PBE+D3(BJ) predicts that ordered Ga0.625Al0.375S [P3m1] has a volume of 21.4 A^3/atom.
rev-vdW-DF2 gives GaAuO2 [P4mm] a volume of 14.5 A^3/atom.
r2SCAN meta-GGA predicts that ordered Si0.5Sn0.5 [Cm] (uniaxial [010] strain of +0.75%) has a volume of 27.0 A^3/atom.
DFT (PBEsol) gives Sc2O3 [R3m] a volume of 12.1 A^3/atom. In experiments on Sc2O3 (Ia-3), the volume is 11.80 Å³/atom (diffraction).
r2SCAN meta-GGA gives ReNb [Cmmm] a volume of 16.1 A^3/atom.
r2SCAN meta-GGA predicts that Ta2S5 [P2/m] (under 3 GPa) has a volume of 23.6 A^3/atom.
PET-OMAD-S (machine-learned potential) gives ordered Ga0.75Al0.25N [Cm] (uniaxial [001] strain of -2.4%) a volume of 11.0 A^3/atom.
MACE-MPA-0 (machine-learned potential) gives V2N [I41/amd] a volume of 10.7 A^3/atom.
r2SCAN meta-GGA gives TiSi3C4 [Cm] a volume of 10.3 A^3/atom.
PBE+U predicts that VNiMn2O6 [P21/m] has a volume of 10.2 A^3/atom.
r2SCAN+rVV10 predicts that hexagonal close-packed Li (uniaxial [11-20] strain of -1%) has a volume of 21.0 A^3/atom. In the lab, unstrained Li (P63/mmc) shows a volume of 21.34 Å³/atom (78 K, diffraction).
PET-OMat-S (machine-learned potential) gives FeBi2LaO6 [R3] a volume of 15.4 A^3/atom.
PET-OMat-S+D3(BJ) (machine-learned potential) predicts that Ba2ZrTiO6 [Pmm2] (at 4 GPa) has a volume of 13.7 A^3/atom.
GFN1-xTB (tight binding) predicts that Ti2CaO4 [Cmcm] (uniaxial [010] strain of -1.6%) has a volume of 7.3 A^3/atom. Experimentally, unstrained Ti2CaO4 (Cmcm) has a volume of 10.87 Å³/atom (diffraction).
PET-OMat-S+D3(BJ) (machine-learned potential) gives chalcopyrite AlCuS2 (uniaxial [001] strain of -1%) a volume of 18.0 A^3/atom. In experiments on unstrained AlCuS2 (I-42d), the volume is 18.38 Å³/atom (diffraction).
DFT (PBE) gives L21 InCu2Lu a volume of 17.8 A^3/atom. In experiments on it, the volume is 17.24 Å³/atom (diffraction).
DFT (PBE) gives NbSe2F [Amm2] (at 8 GPa) a volume of 24.2 A^3/atom.
DFT (PBEsol) gives La3Pb [Pm-3m] a volume of 30.9 A^3/atom.
CHGNet 0.3.0 (machine-learned potential) predicts that Pb2FeNbO6 [P4/mmm] (remark: not the ground state) has a volume of 13.3 A^3/atom.
PET-OMat-S (machine-learned potential) gives Al3Cu2Ag [Fmm2] a volume of 15.2 A^3/atom.
PBE+U predicts that FeCoBaF7 [C2] has a volume of 13.9 A^3/atom.
PBE+U predicts that Zn4FeO5 [P1] has a volume of 12.6 A^3/atom.
PET-MAD-S 1.6+D3(BJ) (machine-learned potential) gives CdHgCl4 [C2/m] a volume of 25.2 A^3/atom.
MACE-MPA-0 (machine-learned potential) predicts that MgSnAs2 [R3m] (-4.5% uniaxial strain along [0001]) has a volume of 28.0 A^3/atom.